Calculated properties

compound; symmetry; case; measured; theory; remark; result
trigonal ordered GeSiBr0.5Cl0.5; P-3m1, No. 164; temperature: 300, bands: hse06, carriers: electrons, doping: 19; -; AMSET (r2SCAN's bands fitted to HSE06's, with spin-orbit coupling); -; Seebeck coefficient with 10¹⁹ electrons per cm³ at 300 K by AMSET -141 μV/K
monoclinic SnTi2Cu3Na6O12; C2/m, No. 12; -; -; r2SCAN+U; -; "density 4.68 g/cm³; energy above competing phases 38 meV/atom"
Li3PS4; Pna21; -; -; DFT-r2SCAN; -; bulk modulus 25 GPa
hexagonal Re3Mo4W5C12; P-6, No. 174; -; -; DFT-r2SCAN; -; formation energy -0.13 eV per atom
MnCl2; Fd-3m; -; -; r2SCAN+U+rVV10; the magnetic order is undecided; magnetic moment 1.67 μB per atom
tetragonal InZn2Ti; P4/mmm, No. 123; -; -; linear response in r2SCAN; -; electron-phonon coupling λ 0.20
rhombohedral MoInO3; R3c, No. 161; -; -; r2SCAN+U, an upper bound; -; "depth of the polar well 104.7 meV per atom; barrier to reversing the polarisation 104.7 meV per atom"
monoclinic InRbP; C2/m, No. 12; -; -; ensemble Monte Carlo (on r2SCAN's valleys corrected by HSE06); -; "maximum drift velocity of electrons 1.03 10⁷ cm/s; field at which electrons reach 90% of their maximum velocity 48 kV/cm; electron mobility along the field by Monte Carlo 290 cm²/(V s); mean velocity of electrons over their first 50 nm at 100 kV/cm 1.29 10⁷ cm/s"
alpha-GaO2H; -; carriers: electrons; -; a thermal average over PBEsol's bands (fitted to HSE06's); -; electrons' conductivity mass on HSE06's bands 0.322 mₑ
half-Heusler SnCuMg; -; -; -; DFT-r2SCAN; -; "contrast of the reflectance between polarisations at 633 nm 0 points; redness a* less yellowness b* 54"
cubic ordered Sn0.5Ge0.5; F-43m, No. 216; (110) surface plane; -; DFT-r2SCAN; -; work function 4.62 eV
BeNH; P4/nmm; -; -; vdW-DF-cx; -; formation energy -0.84 eV per atom
MgNiO2; P4/mmm; temperature: 300, grain: 20; -; Boltzmann equation in PET-OMat, on a structure that the potential relaxed and DFT didn't; -; "mean width of the phonons, as a share of their frequency, at 300 K by the Boltzmann equation in a learned potential 1.57 %; share of the lattice thermal conductivity that is tunnelling between modes at 300 K by the Boltzmann equation in a learned potential 0.97 %; share of the heat-carrying phonons' scattering that is by four-phonon collisions at 300 K by the Boltzmann equation in a learned potential 7.8 %; free path beyond which half of the heat is carried at 300 K by the Boltzmann equation in a learned potential 223.0 nm"
rhombohedral HgGeF6; R-3, No. 148; -; -; DFT-r2SCAN; -; electronic permittivity by r2SCAN 2.48
orthorhombic AuK4I3; Cmmm, No. 65; -; -; r2SCAN+rVV10; -; formation energy -1.30 eV per atom
WBeC2; I-42d; -; -; DFT-r2SCAN; -; magnetic moment 0.00 μB per atom
SiP; Pm; -; SiP (Cmc21): volume = 20.64 Å³/atom (293 K, diffraction); DFT-r2SCAN; -; volume 22.1 Å³ per atom
orthorhombic TcSrO3; Imma, No. 74; -; -; DFT-r2SCAN; -; "density 6.27 g/cm³; energy above competing phases -61 meV/atom; cohesive energy 5.74 eV/atom"
orthorhombic Sn2SbS2I3; Cmc21, No. 36; -; -; r2SCAN+rVV10; -; volume 32.3 Å³ per atom
orthorhombic TaCuCs2Se4; Fddd, No. 70; -; -; DFT-r2SCAN; -; magnetic moment 0.00 μB per atom
rhombohedral ThLaAs2; R-3m, No. 166; -; -; r2SCAN+rVV10; -; formation energy -1.75 eV per atom
orthorhombic Mn2Pb2Si2O9; Pca21, No. 29; -; -; r2SCAN+U; -; bulk modulus 81 GPa
trigonal Sc3CN; P3m1, No. 156; -; -; DFT-r2SCAN; -; "shear modulus 67 GPa; Young's modulus 168 GPa"
rhombohedral Re12Tl3Rb6Cs3Te29Se; R3, No. 146; temperature: 300; -; r2SCAN+rVV10; -; "lattice thermal conductivity in its best direction at 300 K by the Boltzmann equation in r2SCAN 0.20 W/(m K); mean lattice thermal conductivity with one isotope of each element at 300 K by the Boltzmann equation in r2SCAN 0.19 W/(m K); share of the heat-carrying phonons' scattering that is by four-phonon collisions at 300 K by the Boltzmann equation in r2SCAN 22.0 %; free path beyond which half of the heat is carried at 300 K by the Boltzmann equation in r2SCAN 22.4 nm; lattice thermal conductivity along a at 300 K by the Boltzmann equation in r2SCAN 0.19 W/(m K); lattice thermal conductivity along b at 300 K by the Boltzmann equation in r2SCAN 0.19 W/(m K)"
trigonal Al4HfC4; P-3m1, No. 164; -; -; DFT-r2SCAN; -; "shear modulus 134 GPa; Young's modulus 324 GPa"
MgAl2GeAs4; I-4; -; -; r2SCANh; -; calculated band gap 1.40 eV
cubic MgS2; Pa-3, No. 205; wavelength: 193; -; HSE06 with independent particles, at long wavelengths; -; "long-wave refractive index by independent particles on HSE06's bands 2.24; long-wave birefringence by independent particles on HSE06's bands 0.000"
HfS; Fm-3m; -; -; DFT-r2SCAN; -; "density 10.26 g/cm³; energy above competing phases 445 meV/atom; cohesive energy 5.94 eV/atom; states at Fermi level 0.58 per eV per atom"
hexagonal TiBeLa3S7; P63, No. 173; -; -; DFT-r2SCAN; the magnetic order is undecided; "largest atomic moment 0.44 μB; magnetisation 0.00 T"
tetragonal Ti4La2PbO12; I4/mmm, No. 139; -; -; DFT-HSE06; without LO-TO splitting; highest zone-center phonon 827 cm⁻¹
rhombohedral BiCaO3; R3, No. 146; wavelength: 430, thickness: 400, diameter: 20, bias: 0.8, gap: HSE06, bands: semilocal; -; a photodiode's simulation (drift-diffusion, with HSE06's gap and AMSET on r2SCAN's bands); -; "photodiode bandwidth 11.34 GHz; quantum efficiency at 430 nm 98 %; bandwidth-efficiency product 11.11 GHz; saturation current density 3287.1 A/cm²"
monoclinic CrCaP2O7; P21/c, No. 14; -; -; r2SCAN+U; -; "density 3.20 g/cm³; energy above competing phases 53 meV/atom"